r2SCAN gives GeSe$_2$ (Fdd2) (shear strain of +5.4% between the [100] and [010] directions) a calculated band gap of 1.78 eV. Experimentally, unstrained GeSe2 (amorphous) has an optical gap of 2.24 eV (298 K, approximate).
HSE06 predicts that Rb$_2$AuBi (Cmcm) (remark: doubtful: it includes the strain energy of another functional's geometry) has an E$_{form}$ of -0.46 eV/atom.
r2SCAN gives Zr$_3$Pd$_2$Cu (Cmmm) a calculated band gap of 0.00 eV.
MS2 predicts that HfN (P$\bar{6}$2m) (+3% (0001) biaxial strain) has a density of states within about 0.2 eV of the Fermi energy of 0.628 states/eV per atom.
LDA gives Co$_5$Al (P$\bar{6}$2m) an E$_{form}$ of -0.15 eV/atom.
r2SCAN predicts that Cd$_2$Hf$_7$O$_{16}$ (R$\bar{3}$) has a conduction-band effective mass of 0.53 m_0.
PBEsol gives zircon GdVO$_4$ (-0.8% uniaxial strain parallel to [001]) a largest local spin magnetic moment μ$_{spin}$ of 6.784 Bohr magnetons, a strain energy of 0.773 meV per atom and a uniaxial tensile stress (negative in compression) of -2.111 GPa.
PBEsol predicts that CdScPS (R3m) has an E$_{form}$ of -0.81 eV/atom.
PBEsol predicts that Zr$_3$TaC$_2$N$_2$ (R$\bar{3}$m) (+2% (0001) biaxial strain) has a density of states within about 0.2 eV of the Fermi energy of 0.300 states/eV per atom, a strain energy of 14.73 meV per atom and an average in-plane normal stress (+ tensile, − compressive) of 9.864 GPa.
PBEsol gives MgTe (P4$_2$/mnm) (+1% uniaxial strain parallel to [100]) an atomic volume of 34.9 Å³/atom. In the lab, unstrained MgTe (P63mc) shows a volume of 33.00 Å³/atom (diffraction).
sX-LDA gives Pb$_2$Cd$_2$SSe$_3$ (Cm) a calculated band gap of 0.88 eV.
PBEsol gives LiSr$_2$AuO$_4$ (P4/mmm) (-2% (001) biaxial strain) a hole effective mass (harmonic mean over directions) of 1.242 m_0, a strain energy of 10.47 meV per atom and an average in-plane normal stress (+ tensile, − compressive) of -6.260 GPa.
PBEsol predicts that MgZnSe$_2$ (R3m) (+2.4% (10$\bar{1}$0) biaxial strain) has a hole effective mass (harmonic mean over directions) of 0.322 m_0, a strain energy of 7.612 meV per atom and an average in-plane normal stress (+ tensile, − compressive) of 2.071 GPa.
PBEsol predicts that SrCuNi$_2$F$_8$ (Cmmm) has a largest local spin magnetic moment μ$_{spin}$ of 1.602 Bohr magnetons.
AM05 gives MoPt3 (Pm-3m) (+1.5% biaxial strain in the (001) plane) a density of states within about 0.2 eV of the Fermi energy of 1.233 states/eV per atom, an electron spin polarization in an energy window around E$_F$ of 10.28 %, a largest local spin magnetic moment μ$_{spin}$ of 1.131 Bohr magnetons, a strain energy of 6.671 meV per atom and an average in-plane normal stress (+ tensile, − compressive) of 4.853 GPa.
RPA@r2SCAN predicts that AuGeBi (P3m1) (remark: doubtful: it includes the strain energy of another functional's geometry) has an E$_{form}$ of 0.18 eV/atom.